crystal  space group  system  observed  method  remark  result
wurtsalt ZnZrN2  P3m1, #156  -  -  DFT-HSE06  -  lattice thermal conductivity in its best direction at 300 K by the Boltzmann equation in HSE06 9.47 W/(m K)
Be4TeO7  F-43m, #216  temperature: 300  -  DFT-HSE06  -  lattice thermal conductivity in its best direction at 300 K by the Boltzmann equation in HSE06 73.17 W/(m K); mean lattice thermal conductivity with one isotope of each element at 300 K by the Boltzmann equation in HSE06 78.04 W/(m K); share of the heat-carrying phonons' scattering that is by four-phonon collisions at 300 K by the Boltzmann equation in HSE06 3.0 %; free path beyond which half of the heat is carried at 300 K by the Boltzmann equation in HSE06 174.8 nm; lattice thermal conductivity along a at 300 K by the Boltzmann equation in HSE06 73.17 W/(m K); lattice thermal conductivity along b at 300 K by the Boltzmann equation in HSE06 73.17 W/(m K)
Sb2TeO8  P21/c, #14  temperature: 300  -  DFT-HSE06  -  lattice thermal conductivity in its best direction at 300 K by the Boltzmann equation in HSE06 24.59 W/(m K); mean lattice thermal conductivity with one isotope of each element at 300 K by the Boltzmann equation in HSE06 19.00 W/(m K); share of the heat-carrying phonons' scattering that is by four-phonon collisions at 300 K by the Boltzmann equation in HSE06 2.6 %; free path beyond which half of the heat is carried at 300 K by the Boltzmann equation in HSE06 64.7 nm; lattice thermal conductivity along a at 300 K by the Boltzmann equation in HSE06 13.62 W/(m K); lattice thermal conductivity along b at 300 K by the Boltzmann equation in HSE06 18.33 W/(m K)
CdAu2SnS4  P2/c  temperature: 300  -  DFT-HSE06  -  lattice thermal conductivity in its best direction at 300 K by the Boltzmann equation in HSE06 6.29 W/(m K); mean lattice thermal conductivity with one isotope of each element at 300 K by the Boltzmann equation in HSE06 3.67 W/(m K); share of the heat-carrying phonons' scattering that is by four-phonon collisions at 300 K by the Boltzmann equation in HSE06 15.1 %; free path beyond which half of the heat is carried at 300 K by the Boltzmann equation in HSE06 94.9 nm; lattice thermal conductivity along a at 300 K by the Boltzmann equation in HSE06 5.90 W/(m K); lattice thermal conductivity along b at 300 K by the Boltzmann equation in HSE06 1.81 W/(m K)
Y2O2Te  P-3m1  temperature: 300  -  DFT-HSE06  -  lattice thermal conductivity in its best direction at 300 K by the Boltzmann equation in HSE06 10.22 W/(m K); mean lattice thermal conductivity with one isotope of each element at 300 K by the Boltzmann equation in HSE06 10.19 W/(m K); share of the heat-carrying phonons' scattering that is by four-phonon collisions at 300 K by the Boltzmann equation in HSE06 5.0 %; free path beyond which half of the heat is carried at 300 K by the Boltzmann equation in HSE06 33.9 nm; lattice thermal conductivity along a at 300 K by the Boltzmann equation in HSE06 10.22 W/(m K); lattice thermal conductivity along b at 300 K by the Boltzmann equation in HSE06 10.22 W/(m K)
MgTa2O4  Pnnm, #58  temperature: 300, grain: 20  -  DFT-HSE06  -  lattice thermal conductivity in its best direction at 300 K by the Boltzmann equation in HSE06 54.94 W/(m K); mean lattice thermal conductivity with one isotope of each element at 300 K by the Boltzmann equation in HSE06 36.43 W/(m K); share of the heat-carrying phonons' scattering that is by four-phonon collisions at 300 K by the Boltzmann equation in HSE06 2.7 %; free path beyond which half of the heat is carried at 300 K by the Boltzmann equation in HSE06 69.3 nm; lattice thermal conductivity along a at 300 K by the Boltzmann equation in HSE06 44.07 W/(m K); lattice thermal conductivity along b at 300 K by the Boltzmann equation in HSE06 9.47 W/(m K)
NdCrB4  Cmmm, #65  temperature: 300  -  DFT-HSE06  without scattering by electrons or spins, k-mesh untested; metallic, and in good metals electrons carry most of the heat; the lattice part leaves out scattering by electrons, so may be too high  lattice thermal conductivity in its best direction at 300 K by the Boltzmann equation in HSE06 48.96 W/(m K); mean lattice thermal conductivity with one isotope of each element at 300 K by the Boltzmann equation in HSE06 44.70 W/(m K); lattice thermal conductivity along a at 300 K by the Boltzmann equation in HSE06 33.93 W/(m K); lattice thermal conductivity along b at 300 K by the Boltzmann equation in HSE06 35.76 W/(m K); lattice thermal conductivity along c at 300 K by the Boltzmann equation in HSE06 48.96 W/(m K)
HoOCl  P4/nmm, #129  temperature: 300  -  DFT-HSE06  -  lattice thermal conductivity in its best direction at 300 K by the Boltzmann equation in HSE06 5.02 W/(m K); mean lattice thermal conductivity with one isotope of each element at 300 K by the Boltzmann equation in HSE06 3.70 W/(m K); share of the heat-carrying phonons' scattering that is by four-phonon collisions at 300 K by the Boltzmann equation in HSE06 12.1 %; free path beyond which half of the heat is carried at 300 K by the Boltzmann equation in HSE06 4.9 nm; lattice thermal conductivity along a at 300 K by the Boltzmann equation in HSE06 5.02 W/(m K); lattice thermal conductivity along b at 300 K by the Boltzmann equation in HSE06 5.02 W/(m K)
CuBS2  I-42d  temperature: 300  -  DFT-HSE06  -  lattice thermal conductivity in its best direction at 300 K by the Boltzmann equation in HSE06 12.06 W/(m K); mean lattice thermal conductivity with one isotope of each element at 300 K by the Boltzmann equation in HSE06 10.98 W/(m K); share of the heat-carrying phonons' scattering that is by four-phonon collisions at 300 K by the Boltzmann equation in HSE06 8.9 %; free path beyond which half of the heat is carried at 300 K by the Boltzmann equation in HSE06 216.6 nm; lattice thermal conductivity along a at 300 K by the Boltzmann equation in HSE06 10.20 W/(m K); lattice thermal conductivity along b at 300 K by the Boltzmann equation in HSE06 10.20 W/(m K)
cubic CdSe  F-43m, #216  temperature: 300  CdSe (hexagonal, point group 6mm, P63mc): thermal conductivity = 6.2 W/(m K) (single crystal, in the basal plane, 293 K)  DFT-HSE06  -  lattice thermal conductivity in its best direction at 300 K by the Boltzmann equation in HSE06 10.19 W/(m K); mean lattice thermal conductivity with one isotope of each element at 300 K by the Boltzmann equation in HSE06 10.48 W/(m K); share of the heat-carrying phonons' scattering that is by four-phonon collisions at 300 K by the Boltzmann equation in HSE06 31.9 %; free path beyond which half of the heat is carried at 300 K by the Boltzmann equation in HSE06 250.6 nm; lattice thermal conductivity along a at 300 K by the Boltzmann equation in HSE06 10.19 W/(m K); lattice thermal conductivity along b at 300 K by the Boltzmann equation in HSE06 10.19 W/(m K)
YCuO2  P-6m2, #187  temperature: 300  -  DFT-HSE06  -  lattice thermal conductivity in its best direction at 300 K by the Boltzmann equation in HSE06 18.64 W/(m K); mean lattice thermal conductivity with one isotope of each element at 300 K by the Boltzmann equation in HSE06 12.89 W/(m K); share of the heat-carrying phonons' scattering that is by four-phonon collisions at 300 K by the Boltzmann equation in HSE06 10.3 %; free path beyond which half of the heat is carried at 300 K by the Boltzmann equation in HSE06 58.3 nm; lattice thermal conductivity along a at 300 K by the Boltzmann equation in HSE06 9.87 W/(m K); lattice thermal conductivity along b at 300 K by the Boltzmann equation in HSE06 9.87 W/(m K)
wurtzite BeO  P63mc, #186  temperature: 300  thermal conductivity = 370 W/(m K) (bromellite, in the basal plane)  DFT-HSE06  -  lattice thermal conductivity in its best direction at 300 K by the Boltzmann equation in HSE06 392.23 W/(m K); mean lattice thermal conductivity with one isotope of each element at 300 K by the Boltzmann equation in HSE06 396.40 W/(m K); share of the heat-carrying phonons' scattering that is by four-phonon collisions at 300 K by the Boltzmann equation in HSE06 5.0 %; free path beyond which half of the heat is carried at 300 K by the Boltzmann equation in HSE06 105.1 nm; lattice thermal conductivity along a at 300 K by the Boltzmann equation in HSE06 392.23 W/(m K); lattice thermal conductivity along b at 300 K by the Boltzmann equation in HSE06 392.23 W/(m K)
ZnAl2SnN4  I-4, #82  -  -  DFT-HSE06  -  lattice thermal conductivity in its best direction at 300 K by the Boltzmann equation in HSE06 55.77 W/(m K)
θ-Al2O3  C2/m  temperature: 300, grain: 20  Al2O3 (corundum, R-3c): thermal conductivity = 0.3 W/(cm K), or 30 W/(m K) (in the basal plane, 298 K)  DFT-HSE06  -  lattice thermal conductivity in its best direction at 300 K by the Boltzmann equation in HSE06 47.82 W/(m K); mean lattice thermal conductivity with one isotope of each element at 300 K by the Boltzmann equation in HSE06 36.67 W/(m K); share of the heat-carrying phonons' scattering that is by four-phonon collisions at 300 K by the Boltzmann equation in HSE06 3.3 %; free path beyond which half of the heat is carried at 300 K by the Boltzmann equation in HSE06 50.0 nm; lattice thermal conductivity along a at 300 K by the Boltzmann equation in HSE06 27.36 W/(m K); lattice thermal conductivity along b at 300 K by the Boltzmann equation in HSE06 47.82 W/(m K)
HgZnTe2  I-42d  temperature: 300  -  DFT-HSE06  -  lattice thermal conductivity in its best direction at 300 K by the Boltzmann equation in HSE06 1.69 W/(m K); mean lattice thermal conductivity with one isotope of each element at 300 K by the Boltzmann equation in HSE06 1.63 W/(m K); share of the heat-carrying phonons' scattering that is by four-phonon collisions at 300 K by the Boltzmann equation in HSE06 25.0 %; free path beyond which half of the heat is carried at 300 K by the Boltzmann equation in HSE06 109.5 nm; lattice thermal conductivity along a at 300 K by the Boltzmann equation in HSE06 1.59 W/(m K); lattice thermal conductivity along b at 300 K by the Boltzmann equation in HSE06 1.59 W/(m K)
rhombohedral perovskite LaAlO3  -  temperature: 300, grain: 20  thermal conductivity = 9 W/(m K) (295 K)  DFT-HSE06  -  lattice thermal conductivity in its best direction at 300 K by the Boltzmann equation in HSE06 10.60 W/(m K); mean lattice thermal conductivity with one isotope of each element at 300 K by the Boltzmann equation in HSE06 9.10 W/(m K); share of the heat-carrying phonons' scattering that is by four-phonon collisions at 300 K by the Boltzmann equation in HSE06 10.1 %; free path beyond which half of the heat is carried at 300 K by the Boltzmann equation in HSE06 3.9 nm; lattice thermal conductivity along a at 300 K by the Boltzmann equation in HSE06 8.33 W/(m K); lattice thermal conductivity along b at 300 K by the Boltzmann equation in HSE06 8.33 W/(m K)